Calculated properties

DFT (PBE) predicts that Y$_{2}$GeSnO$_{7}$ (space group Cm) (remark: without LO-TO splitting) has a highest optical phonon frequency at Γ of 842 cm^-1.
HSEsol gives half-Heusler TiPtGe (space group F$\bar{4}$3m) a calculated smallest direct gap of 2.586 eV.
As measured, ZrO2 (P21/c) has a formation enthalpy of -1097 kJ/mol, or -3.791 eV/atom (298 K, NIST-JANAF thermochemical tables). DFT (PBE) gives tetragonal zirconia a ΔH$_{f}$ of -3.4 eV atom⁻¹.
MACE-MPA-0 (machine-learned potential) gives MgGeNAs (space group P3m1) a frequency of the lowest Γ-point optical mode (negative values denote imaginary frequencies) of 144.3 cm^-1.
PBE+U predicts that Na$_{5}$CoSO$_{2}$ (space group P4/mmm) ((001) in-plane biaxial strain of -0.5%) has a magnetic moment per atom of 0.2 μB per atom.
Experimentally, LiNbO3 (hexagonal, R3c) has a formation enthalpy of -1365.2 kJ/mol (298 K). rSCAN gives ilmenite-type LiNbO3 (space group R-3) (remark: doubtful: it includes the strain energy of another functional's geometry) a ΔH$_{f}$ of -2.8 eV atom⁻¹.
DFT (PBE) gives Ru$_{2}$Si (space group P6$_{3}$/mmc) a magnetic moment per atom of 0.2 μB per atom.
LDA (VWN) predicts that MgPbPt$_{6}$O$_{8}$ (space group Pm$\bar{3}$) (remark: doubtful) has a D(E) averaged from about 0.4 eV below to about 0.4 eV above E$_{F}$ of 0.251 states/eV per atom.